## GeTiO4 in Cmmm, No. 65
MS2 results
remark: doubtful: it includes the strain energy of another functional's geometry
heat of formation: -2.42 eV per atom

## CsBaHgSb in F-43m, No. 216
LDA results
orientationally averaged effective hole mass (harmonic average): 0.311 m_e

## Na2CdSnTe4 in I-4, No. 82, on the lattice of Na2ZnSnTe4
MACE-MPA-0 (machine-learned potential) results
remark: without LO-TO splitting
ω_max(Γ): 189 cm-1

## quaternary Heusler MnCoNiSn, +0.5% biaxial strain in the (001) plane
HISS results
total magnetic moment per atom: 1.53 μB per atom
observed: unstrained MnCoNiSn (F-43m): saturation moment per atom = 1.2 μB (5 K, magnetisation isotherm to 50 kOe)

## Ti6HfAl in P-6m2, No. 187
PET-MAD-S 1.6 (machine-learned potential) results
VRH shear modulus G: 44.82 GPa
Hill Young's modulus E_H: 117.4 GPa
maximum phonon frequency at Γ (simulation cell): 288.9 cm-1
energy of mixing ΔE_mix (reference states: Ti3Al and Ti3Hf, both in space group P63/mmc): 62.73 meV per atom
isotropic Poisson ratio (VRH): 0.310
longitudinal wave velocity of the polycrystalline aggregate: 5.325 km/s

## 4H-gallium monoselenide, -2% uniaxial strain along [11-20]
SCAN results
computed band-gap energy: 1.47 eV
observed: GaSe (P63mc): band gap = 3.5 eV (film, 1 layer, 77 K, scanning tunnelling spectroscopy)

## SrAg2Te2 in P-3m1, No. 164
LDA results
remark: doubtful: the cell is unstable against strain in DFT
elastic constant C11: 75.62 GPa
elastic constant C12: 47.13 GPa
elastic constant C13: 40.25 GPa
elastic constant C33: 75.08 GPa
elastic constant C44: -30.34 GPa

## trigonal trimagnesium diantimonide
TM results
computed direct gap E_g,dir: 1.324 eV

## SrMgZn in P4/nmm, No. 129
PET-OMAD-S (machine-learned potential) results
elastic constant C44: 18.33 GPa
isotropic Poisson ratio (VRH): 0.291
longitudinal wave velocity of the polycrystalline aggregate: 3.554 km/s
v_t (polycrystal): 1.930 km/s
Θ_D (elastic): 213.2 K

## D019 Ni3In, -1.6% uniaxial strain along [1-100]
r2SCAN+rVV10 results
average volume per atom: 12.4 A^3/atom

## SnSi3 in R-3m, -1.5% biaxial strain in the (0001) plane
HSE12s results
computed direct gap E_g,dir: 1.081 eV
ΔE vs. the undeformed cell: 6.271 meV per atom
average in-plane stress (tensile positive): -2.927 GPa

## AgHg2GaSeS3 in Cm, No. 8
r²SCAN results
electron effective mass m*: 0.07 m_e